With vdW-DF-cx, we obtain for Nb3MoAl2C2 in P3m1 an average volume per atom of 14.2 A^3/atom. Calculations on CoPdNi4 in C2/m (+3% axial strain in the [100] direction) with EAM (force field) yield an average volume per atom of 11.8 A^3/atom. Calculations on In4Al2PSb5 in P3m1 with r2SCAN yield an average volume per atom of 31.6 A^3/atom. Calculations on HfTaV2Ge2 in P4mm with vdW-DF-cx yield an average volume per atom of 15.4 A^3/atom. With r2SCAN, we obtain for V3W5 in Im-3m (+2.4% axial strain in the [111] direction) an average volume per atom of 15.0 A^3/atom. Calculations on HfTaSnSe6 in P3m1 with r²SCAN+D3(BJ) yield an average volume per atom of 24.4 A^3/atom. Calculations on SrSe2 in Pnma with PBEsol yield an average volume per atom of 28.4 A^3/atom. Calculations on B20 cobalt monosilicide in P213 (-1% axial strain in the [111] direction) with HSE06 yield an average volume per atom of 10.3 A^3/atom. Calculations on La12Sn3Al in P4/mmm with r²SCAN+SOC yield an average volume per atom of 31.9 A^3/atom. Calculations on ordered Hf0.5Ti0.5Ag5 in I4/mmm (-1% axial strain in the [001] direction) with HSE06 yield an average volume per atom of 17.9 A^3/atom. Calculations on Zr3MoC4 in I4/mmm with HSE06 yield an average volume per atom of 12.0 A^3/atom. Calculations on Hf3CrMn2Si6 in Immm with PBE yield an average volume per atom of 14.5 A^3/atom. Calculations on La2LuNiAl3Ge2 in Amm2 with PBEsol yield an average volume per atom of 20.3 A^3/atom. With optPBE-vdW, we obtain for TaV4W5 in P4/mmm an average volume per atom of 15.2 A^3/atom. With PET-OMat-S (machine-learned potential), we obtain for Fe8Cd in I4/mmm an average volume per atom of 12.5 A^3/atom. Calculations on Ni3P2 in P-4m2 (+3% axial strain in the [100] direction) with r²SCAN+rVV10 yield an average volume per atom of 12.0 A^3/atom. With r2SCAN, we obtain for PdTa2O6 in P42/mnm an average volume per atom of 12.0 A^3/atom. With SevenNet-0 (machine-learned potential), we obtain for CuLi2IrH6 in P-3m1 an average volume per atom of 9.9 A^3/atom. With PBEsol, we obtain for La4CoRh5Sn4 in Pm an average volume per atom of 21.3 A^3/atom. Calculations on Y6Al2CN in P4/mmm with PBEsol yield an average volume per atom of 21.9 A^3/atom. Calculations on Ta3Ti3Ir2 in R32 with r²SCAN+rVV10 yield an average volume per atom of 16.1 A^3/atom. Calculations on PtPd3Ni2Si3 in Amm2 (-0.75% biaxial strain in the (001) plane) with PBEsol yield an average volume per atom of 12.9 A^3/atom. Experiment gives BAs (F-43m) a volume of 13.63 Å³/atom (diffraction). Calculations on cubic boron monoarsenide in F-43m with r2SCAN yield an average volume per atom of 13.7 A^3/atom. With PBEsol, we obtain for LiMgIr8Zn2Ga4 in I4/mmm an average volume per atom of 13.5 A^3/atom.